1. ZnCr2O4 (Fd-3m): r²SCAN+U volume 10.3 Å³/atom; vs expt.: volume 10.32 Å³/atom (298 K, diffraction)
2. P₂NH₃F₂ (No. 9): r²SCAN+D3 volume 13.6 Å³/atom
3. Au₃Tl₂Te₂ (No. 59): r²SCAN+rVV10 volume 27.6 Å³/atom
4. YNi₄PdP₃ (No. 63): r²SCAN volume 13.7 Å³/atom
5. Bi3SbF12 (Pm): r²SCAN volume 14.2 Å³/atom
6. ThIr₂P₂ (No. 129): r²SCAN volume 16.9 Å³/atom
7. MgMn2O4 (I41/amd): r²SCAN+U+rVV10 volume 10.8 Å³/atom; vs expt.: volume 10.88 Å³/atom (diffraction)
8. manganese(IV) fluoride (No. 139): r²SCAN volume 11.5 Å³/atom
9. Li₂CrCl₄ (No. 43): r²SCAN+U volume 21.4 Å³/atom; vs expt.: Li2CrCl4 (C2/c): volume 20.39 Å³/atom (diffraction)
10. LiYPt₂ (No. 225): r²SCAN volume 17.9 Å³/atom
11. SrCo₂S₂ (No. 139), spin-paired calculation: r²SCAN volume 15.9 Å³/atom
12. IrSBr₅ (No. 2): r²SCAN+rVV10 volume 29.2 Å³/atom